First-principles data

Crystal, Space group, Case, Theory, Result, experiment
MgHgGe2As4, I-4, +1.2% uniaxial strain along [001], r2SCAN, computed smallest direct gap 0.326 eV, -
Ga₈NP₇, "P4̄m2, no. 115", lattice fixed to that of Al₈NP₇, GW (G0W0 from r²SCAN), computed smallest direct gap 1.464 eV, -
wurtzite-kesterite AZTS, -, "(001) plane strained biaxially by +1.5%, remaining dimensions unchanged", HSE06, "computed smallest direct gap 1.795 eV; energy relative to the unstrained cell 4.048 meV/atom; mean in-plane stress, positive in tension 1.796 GPa", -
Ag2CuTaTe4, P-42m, -, r²SCANh, computed smallest direct gap 2.323 eV, -
HfTeHBr, R3m, -, vdW-DF3-opt1, computed smallest direct gap 1.767 eV, -
AlNbO₄ (aluminum orthoniobate), "F4̄3m, no. 216", -, PBEsol, computed smallest direct gap 5.196 eV, -
AlSbO4, P21/c, on the lattice of ScSbO4, B1WC, computed smallest direct gap 2.121 eV, -
Zn₃Se₂Te, "C222, no. 21", -, evGW0@PBEsol, computed smallest direct gap 1.011 eV, -
KTaAs₂, "I4̄2d, no. 122", under biaxial strain of +0.8% in the (001) plane, evGW@r²SCAN, computed smallest direct gap 1.365 eV, -
Al₂BAs₃, "P3m1, no. 156", uniaxial [0001] strain of -0.5%, HSEsol, computed smallest direct gap 1.168 eV, -
AgAlSnS₄, "I4̄, no. 82", under biaxial strain of +0.8% in the (001) plane, PBEsol, computed smallest direct gap 1.602 eV, -
MgSO₄ (anhydrous magnesium sulfate), "I4̄, no. 82", -, SCAN, computed smallest direct gap 6.243 eV, -
InAlO₃, "R3m, no. 160", external pressure of 6 GPa, HSE06, computed smallest direct gap 4.392 eV, -
Rb₂SrMgSb₂, "P4̄m2, no. 115", lattice fixed to that of Rb₂CaMgSb₂, r2SCAN, computed smallest direct gap 1.659 eV, -
ordered Mg₀.₂Zn₀.₈Se, "I4̄m2, no. 119", -, HSE06, computed smallest direct gap 2.602 eV; hole mass (harmonic mean over directions) 0.346 m_e, -
ordered ZnSe₀.₅Te₀.₅, "P3m1, no. 156", -, TPSSh, computed smallest direct gap 1.399 eV, "ZnSe0.5Te0.5 (alloy, F-43m): band gap 2.12 eV"
MgZn₅S₆, "P3m1, no. 156", -, DD-r²SCANH, computed smallest direct gap 4.127 eV, -
CuInSiTe₄, "I4̄, no. 82", -, DD-RSH-CAM, computed smallest direct gap 1.975 eV, -
HfTi₂GeO₈, "Cmm2, no. 35", -, LDA, computed smallest direct gap 1.523 eV, -
1T-stannic selenide, "P3̄m1, no. 164", -, r²SCAN+rVV10, computed smallest direct gap 1.483 eV, "smallest direct gap 1.97 eV (CdI2 type, single crystal, 77 K, allowed direct transitions, optical absorption edge)"
MgGa2SiSb4, I-42m, -, HSE06, computed smallest direct gap 0.866 eV, -
NaLiAu₂F₈, "C2/m, no. 12", under biaxial strain of +2.4% in the (001) plane, evGW@r²SCAN, computed smallest direct gap 8.128 eV, -
Be₃CdZn₂Te₆, "P3m1, no. 156", -, HSE06, computed smallest direct gap 2.277 eV, -
FrAlS₂, "C2/c, no. 15", -, DD-PBE0, computed smallest direct gap 5.279 eV, -
Mg₂CdZn₂S₅, "I4̄m2, no. 119", under biaxial strain of +1.5% in the (001) plane, TASK, computed smallest direct gap 3.933 eV, -
Y₂ZnGeN₄, "I4̄, no. 82", lattice fixed to that of Sc₂ZnGeN₄, r2SCAN, computed smallest direct gap 3.007 eV, -
InGa4Al3Sb8, R3m, -, HSE06, computed smallest direct gap 0.761 eV; hole mass (harmonic mean over directions) 0.169 m_e, -
chalcopyrite MgSiAs2, I-42d, at 0.5 GPa, HSE06, computed smallest direct gap 1.790 eV, MgSiAs2 (I-42d) at ambient pressure: optical gap 1.83 eV (at an unstated temperature)
CaBiSe₃, "C2/m, no. 12", -, PBEsol, computed smallest direct gap 1.336 eV, -
BaAgP, "P6̄m2, no. 187", -, HSE06, computed smallest direct gap 1.414 eV, -
NaScH₄, "Cmcm, no. 63", -, r2SCAN, computed smallest direct gap 2.023 eV, -
Be₃CdS₃Se, "R3m, no. 160", -, BEEF-vdW, computed smallest direct gap 0.862 eV, -